{"compound": "Tl2GeS", "space_group": "I-42d", "method": "r²SCAN", "formation energy per atom [eV per atom]": 0.0}
{"compound": "InTe", "space_group": "R3m", "system": "(0001)-plane biaxial strain: -1.5%", "method": "HSE06+D3(BJ)", "calculated VBM–CBM gap [eV]": 0.9, "observed": "unstrained InTe (I4/mcm): band gap 0.22 eV (polycrystal, optical absorption)"}
{"compound": "SnSiO4", "space_group": "I-4", "system": "pressure: 2.5 GPa", "method": "PBEsol+D3(BJ)", "calculated VBM–CBM gap [eV]": 3.1}
{"compound": "MoNaCl6", "space_group": "R-3", "method": "vdW-DF", "density of states within about 0.2 eV of the Fermi energy [states/eV per atom]": 0.703, "spin polarization near the Fermi level [%]": 99.94, "largest local magnetic moment (spin contribution) [Bohr magnetons]": 0.913}
{"compound": "GaInSc4N2", "space_group": "P-6m2", "method": "PBEsol", "density of states within about 0.2 eV of the Fermi energy [states/eV per atom]": 0.524, "Voigt–Reuss–Hill shear modulus [GPa]": 76.50, "Young's modulus (Voigt–Reuss–Hill average) [GPa]": 187.1, "c11 [GPa]": 223.4, "c12 [GPa]": 64.51, "c13 [GPa]": 54.36}
{"compound": "Ni2V", "space_group": "Cmcm", "method": "r²SCAN", "total magnetic moment per atom [μB per atom]": 0.2}
{"compound": "AuAsS2", "space_group": "P-1", "method": "PBEsol", "orientationally averaged effective hole mass (harmonic average) [mₑ]": 0.412, "Voigt–Reuss–Hill shear modulus [GPa]": 10.63, "Young's modulus (Voigt–Reuss–Hill average) [GPa]": 27.80, "maximum phonon frequency at Γ (simulation cell) [cm⁻¹]": 410.1, "Poisson's ratio (Hill)": 0.308, "longitudinal sound velocity vl (polycrystalline) [km/s]": 2.528}
{"compound": "Sc4Sb2AsTe", "space_group": "Cmmm", "system": "at the lattice parameters of Sc4Bi2AsTe", "method": "SG4", "density of states within about 0.2 eV of the Fermi energy [states/eV per atom]": 0.358}
{"compound": "Cs2FCl", "space_group": "R-3m", "method": "r²SCAN", "remark": "without LO-TO splitting", "highest optical phonon frequency at Γ [cm⁻¹]": 175}
{"compound": "Mn3N", "space_group": "P6322", "method": "OFR2", "remark": "not the ground state", "total magnetic moment per atom [μB per atom]": 1.0}
{"compound": "Cu2NiCa", "space_group": "R3m", "method": "PBEsol", "bulk modulus K [GPa]": 72}
{"compound": "ScNi4Au", "space_group": "F-43m", "method": "rVV10", "average volume per atom [Å^3/atom]": 13}
{"compound": "GaAg", "space_group": "R-3m", "method": "r²SCAN", "average volume per atom [Å^3/atom]": 17, "observed": "GaAg (Pm-3m): volume 15.94 Å³/atom (diffraction)"}
{"compound": "Sr2GeSe4", "space_group": "Ama2", "system": "(001)-plane biaxial strain: -1.5%", "method": "GLLB-SC", "calculated minimum direct band gap [eV]": 3.039, "observed": "unstrained Sr2GeSe4 (Ama2): band gap 2.0 eV (optical)"}
{"compound": "SrCaSe6", "space_group": "P-4", "method": "r²SCAN+SOC", "remark": "doubtful", "orientationally averaged effective hole mass (harmonic average) [mₑ]": 1.150}
{"compound": "GaAu3Ca2", "space_group": "Pmm2", "system": "at the lattice parameters of Ba2Au3Ga", "method": "PBEsol", "remark": "doubtful", "density of states within about 0.2 eV of the Fermi energy [states/eV per atom]": 0.525}
{"compound": "Al3Co2Ag", "space_group": "P4/mmm", "method": "r²SCAN", "density of states within about 0.2 eV of the Fermi energy [states/eV per atom]": 0.479, "Voigt–Reuss–Hill shear modulus [GPa]": 72.11, "Young's modulus (Voigt–Reuss–Hill average) [GPa]": 186.6, "c11 [GPa]": 281.3, "c12 [GPa]": 80.96, "c13 [GPa]": 128.7}
{"compound": "Ga4Al3As3Sb4", "space_group": "R3m", "system": "on the lattice of Ga4Al3P3Sb4", "method": "PET-OMAD-S (machine-learned potential)", "remark": "without LO-TO splitting", "highest optical phonon frequency at Γ [cm⁻¹]": 375}
{"compound": "rhombohedral GaLaO3", "system": "ε_[1-100] = +2.4%, uniaxial", "method": "PET-OMat-S (machine-learned potential)", "E_strain [meV/atom]": 4.178, "uniaxial normal stress (compression negative) [GPa]": 4.504}
{"compound": "In4SeS3", "space_group": "Cm", "system": "+1% biaxial strain in the (100) plane", "method": "LDA", "average volume per atom [Å^3/atom]": 26}
{"compound": "Co2SiGe2", "space_group": "P-3m1", "method": "r²SCAN", "density of states within about 0.2 eV of the Fermi energy [states/eV per atom]": 0.423}
{"compound": "W2Ba3N6", "space_group": "I4/mmm", "method": "SevenNet-l3i5 (machine-learned potential)", "formation energy per atom [eV per atom]": -0.8}
{"compound": "Mg2CaTe3", "space_group": "Immm", "method": "N12-SX", "calculated minimum direct band gap [eV]": 2.345}
{"compound": "Al3InP2Sb2", "space_group": "R3m", "system": "(0001)-plane biaxial strain: +1.5%, cell clamped out of plane", "method": "HSE06", "frequency of the lowest Γ-point optical mode (negative values denote imaginary frequencies) [cm⁻¹]": 47.20}